Computed values

1. Ti3NbRu2 [P4/mmm], at the lattice parameters of Ti3NbCo2: GGA-PBEsol elastic tensor component C33 340.5 GPa, elastic tensor component C44 101.5 GPa, VRH Poisson's ratio 0.323, longitudinal wave velocity of the polycrystalline aggregate 6.652 km/s, speed of sound (shear waves, polycrystal) 3.401 km/s, Θ_D (elastic) 470.0 K
2. Sc4CSeS2 [Imma], Imma order with 46% unlike pairs: r2SCAN meta-GGA density 4.039 g/cc, average nearest-neighbor distance 2.463 Å, cell parameter a 7.203 Å, cell length b 7.375 Å, unit-cell edge length c 10.37 Å
3. TaRuCo2 [I4/mmm], +1.6% biaxial strain in the (001) plane: HSE06 hybrid DFT mean density of states in a window of roughly ±0.2 eV centred on E_F 0.485 states/eV per atom, Fermi velocity averaged over the Fermi surface 4.858 10⁵ m/s
4. Ba2Ag2ZnO2Se2 [I4/mmm]: M08-HX computed E_g 4.32 eV
5. Ta2RuCo3Ni2 [Cmmm]: r2SCAN meta-GGA B_0 236 GPa
6. CsCrTe2 [R3m], +1% biaxial strain in the (0001) plane: PBEsol+DMFT largest long-lived d-shell local moment in the paramagnetic state 3.416 μB, maximum equal-time d-shell moment 3.610 μB
7. Ga6IrTeSe [P-6]: GGA-PBEsol (remark: doubtful) mean density of states in a window of roughly ±0.4 eV centred on E_F 0.331 states/eV per atom
8. ZrMoWO8 [Cm], P = 6 GPa: GGA-PBEsol (remark: doubtful) electron band mass 1.63 m_e
9. YAgCuGa [F-43m]: DFT-LDA formation energy from the elements -0.35 eV atom⁻¹
10. PtHgF6 [R-3], -1.6% uniaxial strain along [0001]: HSE06 hybrid DFT cell parameter a 5.347 Å, unit-cell edge length c 14.61 Å, density 7.018 g/cc, average nearest-neighbor distance 1.986 Å, shortest F–X distance (X in the first shell) 1.939 Å, largest F–ligand distance in the first coordination shell 1.939 Å; vs experimental value: unstrained PtHgF6 (LiSbF6 type, R-3): a = 5.13, c = 14.81 Å (powder), density 7.55 g/cm³ (powder)
11. Sr2CuCrO3S [Pmmn], moments aligned ↑↑↓↓: HSE06 hybrid DFT magnetic moment per atom 0.00 Bohr magnetons per atom
12. GaSb2Se [C2/m], started as C2/m: r2SCANh computed min. direct gap 1.051 eV
13. RhPtNiGa [F-43m]: GGA-PBEsol cell parameter a 5.948 Å, density 13.46 g/cc, average nearest-neighbor distance 2.575 Å, shortest Rh–X distance (X in the first shell) 2.575 Å, largest Rh–ligand distance in the first coordination shell 2.575 Å
14. rutile MgF2 [P42/mnm]: GGA-PBEsol volume per atom 10.9 Å³ per atom; vs experimental value: volume 10.87 Å³/atom (diffraction)
15. Sc6Cu2Ga3Sn [I4mm]: HSE06 hybrid DFT formation energy from the elements -0.52 eV atom⁻¹
16. TiNiAl4 [P-1]: MEAM (force field) B_0 117 GPa
17. Nb2CoNi3 [Cmmm]: PET-OMat-S (machine-learned potential) (remark: without LO-TO splitting) highest phonon wavenumber at q = 0 (without LO–TO splitting) 242 cm-1
18. Pb2CdSnSe4 [P3m1]: GGA-PBEsol computed E_g 0.65 eV
19. MnFe3N4 [Pmm2]: MACE-MPA-0 (machine-learned potential) volume per atom 9.4 Å³ per atom
20. C12H12S4 [P21/c], at 0.5 GPa: rVV10 computed E_g 1.28 eV
21. lead(II) telluride [P6_3/mmc]: PBEsol0 strong optical absorption onset E_onset at 10 μm⁻¹ 2.257 eV, reflectivity at 589 nm 46.44 %, refractive index n (λ = 589 nm) 5.273, extinction coefficient κ (λ = 589 nm) 0.172, refractive index n (λ = 193 nm) 0.694, extinction coefficient κ (λ = 193 nm) 2.237; vs experimental value: PbTe (Fm-3m): refractive index 5.5 (at 10600 nm, 298 K)
22. Ca2AlGaN2 [I-4m2]: PET-MAD-S 1.6 (machine-learned potential) B_0 81 GPa
23. lanthanum aluminum oxide [Imma]: GGA-PBEsol B_0 195 GPa; vs experimental value: LaAlO3 (rhombohedral perovskite, R-3c): bulk modulus 177 GPa (XRD)
24. EuCuAs [I41md]: HSE06 hybrid DFT (remark: doubtful: it includes the strain energy of another functional's geometry) formation energy from the elements -0.91 eV atom⁻¹
25. LaSnO2Br [Cm]: GGA-PBEsol volume per atom 20.4 Å³ per atom
26. Co2B [I4/mcm], +0.5% uniaxial strain along [110]: HSE12s (remark: doubtful: the cell isn't fully relaxed) volume per atom 9.5 Å³ per atom; vs experimental value: unstrained Co2B (I4/mcm): volume 8.85 Å³/atom (diffraction)
27. CsCl-type RhIn [Pm-3m], under uniaxial strain of +1% in the [111] direction: r2SCAN meta-GGA mean density of states in a window of roughly ±0.2 eV centred on E_F 0.586 states/eV per atom, Fermi velocity averaged over the Fermi surface 3.912 10⁵ m/s, strain energy E_s 0.962 meV/atom, uniaxial stress (tension positive) 1.972 GPa
28. Mn2IrCo2CuAl2 [I222]: r2SCAN meta-GGA (remark: doubtful: it includes the strain energy of another functional's geometry) energy per atom referenced to the P-4m2-ordered phase with 100% unlike pairs -0.835 meV/atom
29. ZrGe2O6 [P-31m]: r2SCAN meta-GGA computed min. direct gap 4.275 eV
30. ordered Mg0.25Cd0.25Hg0.5S [R3m]: GGA-PBEsol Hill shear modulus 16.71 GPa, modulus of elasticity (Hill average) 45.85 GPa, elastic tensor component C11 88.78 GPa, elastic tensor component C12 49.29 GPa, elastic tensor component C13 42.54 GPa
31. MgWN2 [P6_3/mmc]: DSH+SOC computed E_g 1.67 eV
32. ordered W0.25Mo0.75S1.75Te0.25 [Pm]: r2SCAN+rVV10 harmonic mean of the directional hole effective masses 0.871 m_e